Within the study of doping limits (r2SCAN, against HSE06's band edges), Al14 O33 Sr12 in I-4, no. 82 is found to have a depth of the n-type pinning level below the bottom of the conduction band of -0.38 eV and an E_F − E_V at the p-type doping limit of 1.15 eV.
La1 Pt1 Sr1 in Pmmn, no. 59 was studied in r2SCAN, where its average volume per atom equals 37.5 A^3/atom.
a Co1 La1 Nd2(010) slab in Pnma, no. 62 was studied in r2SCAN, where its vacuum work function equals 2.68 eV.
Co1 Ge3 Lu8 O20 in P1, no. 1 was studied in r2SCAN, where its net magnetization equals 0.00 Bohr magnetons per atom.
When Cu2MgSiS4 (Pmn21) is measured, the band gap is 3.2 eV (orthorhombic). wurtz-stannite Cu2MgSiS4 was studied in DD-r2SCANH with spin-orbit coupling, where its theoretical band gap E_g equals 3.47 eV.
O8 W3 in Pbam, no. 55 was studied in r2SCAN, where its net magnetization equals 0.00 Bohr magnetons per atom.
Ga1 Lu31 O64 in Cm, no. 8 was studied in r2SCAN, where its average volume per atom equals 12.0 A^3/atom.
Experimentally, YH2 (Fm-3m) has a volume of 12.02 Å³/atom (diffraction). fcc YH2 was studied in r2SCAN+rVV10, where its average volume per atom equals 11.6 A^3/atom.
Ge5 N2 Sr6 in Pmmn, no. 59 was studied in r2SCAN, where its heat of formation equals -0.78 eV/atom.
Cd vacancy in Hg2CdTeSe2 in Cmc21 was studied in the study of a defect in HSE06 (with r2SCAN+rVV10's lattice and size correction), where its HSE06 donor charge transition level below the conduction band minimum equals 0.15 eV, its defect acceptor ionization energy E_A − E_V calculated with HSE06 equals 0.45 eV and its deepest defect transition level measured from the nearer of the VBM and CBM (HSE06) equals 0.15 eV.
The (104) surface of FeCo4Al3 in P4/mmm was studied in r2SCAN, where its vacuum work function equals 4.89 eV.
Within r2SCAN, the point defect O_i in Nb4 O5 in P4_2/nmc, no. 137 is found to have a relaxation volume Ω_rel of an interstitial oxygen atom of 9.1 Å³ and a change in total magnetization of the cell upon insertion of one O atom of 0.70 μ_B.
hexagonal InGaO3 in P6_3/mmc, no. 194 was studied in DD-r2SCANH with spin-orbit coupling, where its E_g^dir − E_g (DD-r2SCANH) equals 0.22 eV.
Within r2SCAN, the (010) surface of Nd11Ir4In9 in Cmmm is found to have a surface energy σ of 1.09 J/m².
As4 Ba1 Co4 La1 in P4/mmm, no. 123 was studied in r2SCAN, where its K_0 equals 87 GPa.
Within r2SCAN, Ga2 Hf3 Ta1 in Fmm2, no. 42 is found to have a K_0 of 143 GPa.
Ba2 H3 I1 in P-3m1, no. 164 was studied in r2SCAN, where its Fröhlich electron–LO-phonon coupling constant α for the conduction band equals 1.61, its binding energy of the large electron polaron equals 112.3 meV, its m_p* (large electron polaron) equals 0.678 m₀, its Fröhlich hole–LO-phonon coupling constant α equals 1.73, its Fröhlich polaron binding energy for holes equals 115.6 meV and its clamped-ion dielectric constant ε_∞ for polaron modeling equals 4.16.
Within r2SCAN, B2 YCd in Pm-3m, no. 221 is found to have a crystallographic density D_x of 6.41 g/cc, an energy relative to competing phases of -64 meV/atom, a cohesive energy (E_coh) of 3.00 eV/atom and a density of states at the Fermi level of 0.80 per eV per atom.
Within r2SCAN, Al1 Mn6 Si1 in P4/mmm, no. 123 is found to have a crystallographic density D_x of 6.30 g/cc, an energy relative to competing phases of 1 meV/atom, a cohesive energy (E_coh) of 3.69 eV/atom and a density of states at the Fermi level of 0.55 per eV per atom.
Cu1 Mg2 O8 V2 in P2_1/c, no. 14 was studied in r2SCAN+U+rVV10 (remark: the magnetic order is undecided), where its net magnetization equals 0.08 Bohr magnetons per atom.
Within TASK, LaSnO in Cmcm is found to have a theoretical band gap E_g of 0.00 eV.
Within r2SCAN+rVV10, CaHg3Te4 in P-43m is found to have a heat of formation of -0.48 eV/atom.
a Cs8 In2 O7(100) slab in P2_1/c, no. 14 was studied in r2SCAN, where its surface energy σ equals 0.28 J/m².
Within G0W0 with spin-orbit coupling, LaBi3Te6 in R3m is found to have a theoretical band gap E_g of 0.28 eV.